Simulation summary

Q: What does PBEsol give for body-centered cubic rubidium ((001) plane strained biaxially by +1.6%)?
A: The density of states within about 0.2 eV of the Fermi level is 0.887 states/eV per atom, the mean Fermi velocity is 7.313 10⁵ m/s, the Drude plasma energy (mean over directions) is 3.805 eV, the Drude plasma energy (in the basal plane) is 3.802 eV, the Drude plasma energy (along c) is 3.810 eV and the resistivity times mean free path, ρλ (mean over directions) is 24.80 10⁻¹⁶ Ω m².
Measurements on unstrained Rb (Im-3m) find a plasma energy of 3.65 eV (from optical plasma edge, core polarisation neglected).

Q: What does PBEsol give for cubic In2Au (Fm-3m) (+1% uniaxial deformation along [110])?
A: The density of states within about 0.2 eV of the Fermi level is 0.348 states/eV per atom, the mean Fermi velocity is 11.36 10⁵ m/s, the Drude plasma energy (mean over directions) is 7.357 eV, the resistivity times mean free path, ρλ (mean over directions) is 11.18 10⁻¹⁶ Ω m², the energy relative to the unstrained cell is 0.464 meV/atom and the uniaxial stress, positive in tension is 0.674 GPa.

Q: What does PW91 give for δ-AuSn (P63/mmc) (-0.8% biaxial strain in the (11-20) plane)?
A: The density of states within about 0.2 eV of the Fermi level is 0.341 states/eV per atom, the mean Fermi velocity is 11.31 10⁵ m/s, the energy relative to the unstrained cell is 0.816 meV/atom and the mean in-plane stress, positive in tension is -0.761 GPa.

Q: What does r2SCAN give for tetragonal ordered Hf0.5Ti0.5B (P4/mmm)?
A: The density of states within about 0.2 eV of the Fermi level is 0.547 states/eV per atom, the mean Fermi velocity is 6.528 10⁵ m/s, the shear modulus (Hill average) is 88.60 GPa, the Young's modulus (Hill average) is 227.0 GPa, the elastic constant C11 is 283.0 GPa and the elastic constant C12 is 174.9 GPa.

Task: estimate the r2SCAN+SOC result for hexagonal MoVN2 (P-6m2).
Answer: density of states within about 0.2 eV of the Fermi level 0.529 states/eV per atom

Q: What does LDA give for hcp thallium metal?
A: The density of states within about 0.2 eV of the Fermi level is 0.402 states/eV per atom and the mean Fermi velocity is 11.88 10⁵ m/s.

Task: estimate the LDA result for ZrVC2 (P4/mmm).
Answer: density of states within about 0.2 eV of the Fermi level 0.460 states/eV per atom and mean Fermi velocity 4.086 10⁵ m/s

Q: What does PBEsol give for CsCl-type AuMg (-2.4% uniaxial deformation along [001])?
A: The density of states within about 0.2 eV of the Fermi level is 0.273 states/eV per atom, the mean Fermi velocity is 13.10 10⁵ m/s, the Drude plasma energy (mean over directions) is 8.851 eV, the Drude plasma energy (in the basal plane) is 8.870 eV, the Drude plasma energy (along c) is 8.814 eV and the resistivity times mean free path, ρλ (mean over directions) is 8.652 10⁻¹⁶ Ω m².

Q: What does r2SCAN give for hexagonal ordered WGe0.5Si0.5 (P-6m2)?
A: The density of states within about 0.2 eV of the Fermi level is 0.303 states/eV per atom, the mean Fermi velocity is 4.687 10⁵ m/s, the shear modulus (Hill average) is 117.7 GPa, the Young's modulus (Hill average) is 299.8 GPa, the elastic constant C11 is 295.9 GPa and the elastic constant C12 is 137.4 GPa.

Task: estimate the r2SCAN result for bcc molybdenum (P = 7.5 GPa).
Answer: density of states within about 0.2 eV of the Fermi level 0.560 states/eV per atom, mean Fermi velocity 8.478 10⁵ m/s, Drude plasma energy (mean over directions) 8.944 eV and resistivity times mean free path, ρλ (mean over directions) 6.023 10⁻¹⁶ Ω m²
Experimentally, Mo (Im-3m) has a product of resistivity and mean free path of 7.7 10⁻¹⁶ Ω m² (film, 295 K, by Fuchs' model, Fuchs-Sondheimer fit of resistivity against thickness). Experimentally, Mo (Im-3m) at ambient pressure has a plasma energy of 7.2 eV (295 K, Drude fit).

Task: estimate the PBE result for tetragonal CuIrTa2 (I4/mmm).
Answer: density of states within about 0.2 eV of the Fermi level 0.742 states/eV per atom and mean Fermi velocity 4.490 10⁵ m/s

Q: What does PBE+D3(BJ) give for A7 antimony (-1% uniaxial deformation along [1-100]) (remark: doubtful)?
A: The density of states within about 0.2 eV of the Fermi level is 0.099 states/eV per atom.